1. Sn₇Ge (space group P4̄3m): GFN1-xTB (tight binding) atomic volume 33 Å³ per atom
2. hexagonal lithium phosphide (space group P6₃/mmc), +0.5% equibiaxial strain in (112̄0): PBEsol on HSE06 bands + SOC one-third of the trace of the electron mobility tensor at 300 K 235.8 cm²/(V s), average electron mobility μe parallel to the strain plane at 300 K 244.6 cm²/(V s), electron mobility perpendicular to the strained plane at 300 K 218.2 cm²/(V s), directionally averaged hole mobility at 300 K 44.84 cm²/(V s), average hole mobility in the strained plane at 300 K 33.51 cm²/(V s), out-of-plane hole mobility at 300 K (normal to the strain plane) 67.52 cm²/(V s)
3. Ti2CAl MAX phase (space group P63/mmc): DFT-PBE formation energy -0.7 eV/atom
4. Al2PAs (space group P-4m2), -1% biaxial strain in the (001) plane: DFT-PBEsol atomic volume 21 Å³ per atom
5. CsCl-type CuSc: MACE-MPA-0 (machine-learned potential) compression modulus 79 GPa
6. hexagonal InGaO₃, -0.8% [0001] uniaxial strain: HSE06@PBE calculated minimum direct band gap 3.401 eV; vs measured: unstrained InGaO3 (β-Ga2O3 type, C2/m): band gap = 3.3 eV (approximate)
7. NiAs-type IrSn (space group P63/mmc): DFT-r2SCAN density of states within about 0.2 eV of the Fermi energy 0.367 states/eV per atom, mean carrier speed at the Fermi energy 8.494 10⁵ m/s, Drude ħω_p (rms average over x, y and z) 6.442 eV, Drude plasma frequency for light polarized in the basal plane 6.965 eV, unscreened plasma frequency along c 5.242 eV, product of resistivity and electron mean free path, averaged over directions 11.20 10⁻¹⁶ Ω m²
8. zinc-blende boron nitride, under 8 GPa: DFT-PBEsol Poisson's ratio (Voigt–Reuss–Hill average) 0.134, longitudinal sound velocity vl (polycrystalline) 16.29 km s⁻¹, polycrystalline transverse sound velocity 10.59 km s⁻¹, Debye temperature derived from elastic moduli 1930 K; vs measured: BN (cubic, F-43m) at ambient pressure: Poisson's ratio = 0.15; BN (cubic, zinc blende, F-43m) at ambient pressure: Debye temperature = 1730 K; BN (zinc blende, F-43m) at ambient pressure: longitudinal speed of sound = 16000 m/s (orientational average, inelastic X-ray scattering), transverse speed of sound = 11200 m/s, or 11.2 km/s (orientational average, inelastic X-ray scattering)
9. titanium orthosilicate (space group F4̄3m): rigid-ion Morse (force field) frequency of the lowest Γ-point optical mode (negative values denote imaginary frequencies) 81.16 1/cm
10. bcc lithium, +0.8% equibiaxial strain in (001): rev-vdW-DF2 atomic volume 20 Å³ per atom; vs measured: unstrained Li (Im-3m): volume = 21.61 Å³/atom (293 K, diffraction)
11. HfTiB2 (space group P4/mmm): DFT-r2SCAN compression modulus 173 GPa
12. SrMg₂Sb₂ (space group P3̄m1), -1% equibiaxial strain in (0001): DFT-r2SCAN strain energy per atom 1.944 meV/atom, mean biaxial stress (tension positive) -1.009 GPa
13. MgAgSb (space group F-43m): DFT (LDA) atomic volume 22 Å³ per atom; vs measured: MgAgSb (I-4c2): volume = 22.27 Å³/atom (diffraction)
14. hexagonal PtSn, under 6 GPa: LAK density of states within about 0.2 eV of the Fermi energy 0.331 states/eV per atom, mean carrier speed at the Fermi energy 10.56 10⁵ m/s
15. hexagonal close-packed rhenium, -1.2% equibiaxial strain in (0001): PET-OMAD-S (machine-learned potential) (remark: without LO-TO splitting) highest optical phonon frequency at Γ 147 1/cm
16. GeSi₃ (space group Fmm2), -1% [100] uniaxial strain: DFT-HSE06 calculated minimum direct band gap 1.101 eV